Computed values

| Compound | Symmetry | Case | Functional | Volume [Å³/atom] | expt. |
|---|---|---|---|---|---|
| fcc Ag | - | - | PBE | 17.8 | volume = 17.06 Å³/atom (diffraction) |
| HgSiO3 | C2/m | at 6 GPa | MACE-MPA-0 (machine-learned potential) | 11.4 | - |
| MnWSb2 | P-3m1 | at 3 GPa | MACE-MPA-0 (machine-learned potential) | 19.6 | - |
| Ge2Si | I-4m2 | -2% biaxial strain in the (110) plane | rev-vdW-DF2 | 22.1 | - |
| D03 Fe3Ni | - | at 12 GPa | CHGNet 0.3.0 (machine-learned potential) | 10.4 | - |
| HfZrSn2S8 | Pm | -2% biaxial strain in the (001) plane | PBE+D3(BJ) | 21.9 | - |
| ZnTe | F-43m | - | PBE | 29.5 | volume = 28.08 Å³/atom (diffraction) |
| BiScO3 | P3m1 | - | r²SCAN | 13.3 | BiScO3 (C2): volume = 13.73 Å³/atom (diffraction) |
| Sn4SSeTe2 | C2/m | - | PBE | 29.9 | - |
| MnTe | P63/mmc | +0.5% biaxial strain in the (11-20) plane | PBEsol | 21.3 | unstrained MnTe (Fm-3m): volume = 26.73 Å³/atom (diffraction) |
| Pt3Cd3Ga2 | Pmm2 | - | optB86b-vdW | 18.1 | - |
| rock-salt HgTe | - | - | PBE | 29.0 | HgTe (F-43m): volume = 33.50 Å³/atom (diffraction) |